Simulation summary

We ran DFT-r2SCAN on LuInO2F2 (#7) and found that its static dielectric constant ε_0 is 11.0.

We ran PBEsol+U on SrTiF6 (strontium fluorotitanate) (#166) and found that its static dielectric constant ε_0 is 20.5.

We ran DFT-r2SCAN on Y3ScO6 (R-3) (+1% uniaxial strain along [11-20]) and found that its static dielectric constant ε_0 is 13.3.

When NaBaSF (#129) is calculated with DFT (LDA), the static dielectric constant ε_0 is 10.5.

When SrCuAgGeS3Se (#1) is calculated with DFT-PBEsol (remark: doubtful), the static dielectric constant ε_0 is 16.2.

We ran DFT-r2SCAN on Cu2GaBS4 (#82) and found that its static dielectric constant ε_0 is 9.5.

We ran DFT-r2SCAN on Lu2Se3 (lutetium sesquiselenide) (#167) and found that its static dielectric constant ε_0 is 15.8.

When R-niobia (+5.4% shear strain between [010] and [001]) is calculated with DFT-PBEsol, the static dielectric constant ε_0 is 24.9. Measurements on unstrained Nb2O5 (amorphous) find a static permittivity of 41.4 (ac value).

We ran DFT-PBEsol on Sr2HfPtO6 (C2/m) (-1.5% biaxial strain in the (001) plane) and found that its static dielectric constant ε_0 is 17.8.

When KNa2VO4 (I-42m) is calculated with DFT-PBEsol, the static dielectric constant ε_0 is 7.8.

We ran DFT-r2SCAN on SrZnO2 (R-3m) (+2% biaxial strain in the (10-10) plane) and found that its static dielectric constant ε_0 is 6.9.

When Li3MoO3F3 (#146) is calculated with DFT-PBEsol, the static dielectric constant ε_0 is 10.5.

We ran DFT-PBEsol on RbK2ScBr6 (#146) and found that its static dielectric constant ε_0 is 6.4.

We ran DFT-PBEsol on ScIn2N3 (#36) (remark: doubtful) and found that its static dielectric constant ε_0 is 13.0.

We ran DFT-PBEsol on YInO3 (yttrium indate) (#62) and found that its static dielectric constant ε_0 is 37.4. Measurements on YInO3 (P63cm) find a static permittivity of 10 (295 K, impedance spectroscopy).

We ran DFT-r2SCAN on chalcopyrite CuBSe2 (I-42d) (-1.5% uniaxial strain along [110]) and found that its static dielectric constant ε_0 is 9.9.